Simulation summary

Formula	Symmetry	Case	Method	Remark	Result	experimental value
VReS₂Te₂	P6̄m2	-	rev-vdW-DF2	-	average DOS within approximately ±0.2 eV of the Fermi level 0.710 states/eV per atom	-
NaLaTi₂O₆	Fm3̄m	at 12 GPa	PET-MAD-S 1.6 (machine-learned potential)	-	polycrystalline shear modulus in the Voigt-Reuss-Hill approximation 123.9 GPa; Hill-averaged Young's modulus 317.2 GPa; c11 446.3 GPa; c12 138.4 GPa; c44 107.1 GPa	-
KZnSb	P6₃mc	-	PBEsol	-	atomic volume 34.4 Å^3/atom	KZnSb (P63/mmc): volume = 31.24 Å³/atom (diffraction)
SiO₂	Pna2₁	+1.2% uniaxial strain along [001]	PBE+D3(BJ)	-	electron band mass 0.53 m₀	SiO2 (amorphous): electron mass = 0.5 m_e (film, tunnelling effective mass, thermally grown thin oxide, Fowler-Nordheim tunnelling)
La₂ZnTiO₆	Fm3̄m	-	MACE-MPA-0 (machine-learned potential)	-	atomic volume 12.4 Å^3/atom	La2ZnTiO6 (P21/c): volume = 12.33 Å³/atom (diffraction)
cubic ZnIn2S4	Fd-3m	-	PET-OMat-S (machine-learned potential)	-	aggregate compressional wave velocity VP 4.829 km/s; shear sound speed (polycrystalline) 2.552 km/s; Debye temperature (elastic) 302.6 K	-
Cr₂WMoN₄	P3m1	-	PBE	doubtful: it includes the strain energy of another functional's geometry	heat of formation -0.40 eV atom⁻¹	-
ZrOTe	I4̄m2	-	PBEsol	doubtful	average DOS within approximately ±0.2 eV of the Fermi level 0.186 states/eV per atom	-
CaTe₃	P4/mmm	-	PBE	-	average band velocity magnitude at EF 15.50 10⁵ m/s	-
Ga₃AlO₆	Cm	-	MACE-MPA-0 (machine-learned potential)	-	atomic volume 10.7 Å^3/atom	-
hexagonal BN	-	-	GW (G0W0 from PBE)	-	calculated minimum direct band gap 4.908 eV	BN (hexagonal (h-BN), P63/mmc): smallest direct gap = 6.4 eV (film, 300 K, photocurrent spectroscopy)
InGaBi₂	P3m1	-	PBE	-	theoretical density 6.791 g/cc; mean nearest-neighbor separation 2.843 Å; lattice parameter along the a axis 4.690 Å; unit cell dimension c 7.733 Å; Bi-site bond length averaged over the 4 nearest neighbours 2.883 Å	-
CoFe	Cmmm	+2.25% uniaxial strain along [001]	MEAM (force field)	-	atomic volume 11.5 Å^3/atom	unstrained CoFe (Pm-3m): volume = 11.66 Å³/atom (diffraction)
WMo2VSe8	Pm	-	optB88-vdW	-	average DOS within approximately ±0.4 eV of the Fermi level 0.391 states/eV per atom	-
CdAsTe₃	C2/m	-2% biaxial strain in the (001) plane	PBE+D3(BJ)	-	maximum distance from As to its first-shell neighbors 2.569 Å; strain along the (001) plane normal 1.096 %	-
CaCuOSe	Pmmm	-	PBE+D4	without LO-TO splitting	highest optical phonon frequency at Γ 393 cm^-1	-